Computed values

Experiment gives NiCoMnGe (alloy, Fm-3m) a saturation moment per atom of 1.025 μB (5 K, magnetisation isotherm to 50 kOe). When NiCoMnGe [P21/m] is calculated with r2SCAN meta-GGA, the net spin moment is 1.4 Bohr magnetons per atom.
We ran r2SCAN meta-GGA on MgGa2Se4 [I-4] and found that its net spin moment is 0.0 Bohr magnetons per atom.
When MS2-LiB [P63/mmc] is calculated with r2SCAN meta-GGA, the shear modulus G is 34 GPa and the Young's modulus (Y) is 78 GPa.
When the (1 1 1) face of Ni4ZrGe2 [P42/mnm] (no spin) is calculated with DFT-LDA, the surface energy σ is 2.2 J/m^2.
We ran HSE06 hybrid DFT on SnTiZn2N4 [Pmn21] and found that its computed electronic band gap is 3.1 eV.
We ran r2SCAN meta-GGA on Gd15TiO24 [R-3] (remark: the magnetic order is undecided) and found that its net spin moment is 0.5 Bohr magnetons per atom.
When Ti2CaO5 [Pmmn] is calculated with HSE06 hybrid DFT, the E_f is -3.3 eV/atom.
We ran r2SCAN with the RPA's correction on a neutral missing oxygen atom (v_O) in NbCuO4 [I41md] and found that its V_O formation energy (RPA-corrected) is -0.13 eV.
When hydrogen in an interstitial position (H_i) in AsSe2 [C2/m] is calculated with the study of a defect (r2SCAN+rVV10, against HSE06's band edges), the E_form (mid-gap Fermi level, growth conditions favoring the defect) is 1.25 eV.
When Ga10As13I3 [Pm-3] is calculated with r2SCAN meta-GGA, the bulk modulus is 61 GPa.
We ran r2SCAN meta-GGA on the (1 1 2) face of CoNbSi [Pnma] (no spin) and found that its work function Φ is 4.5 eV.
When the (11-21) face of hexagonal NbSi2 (slab: large) is calculated with the study of adsorption in BEEF-vdW (on RPBE's structures), the BEEF-vdW ensemble uncertainty in the H adsorption energy is 0.09 eV.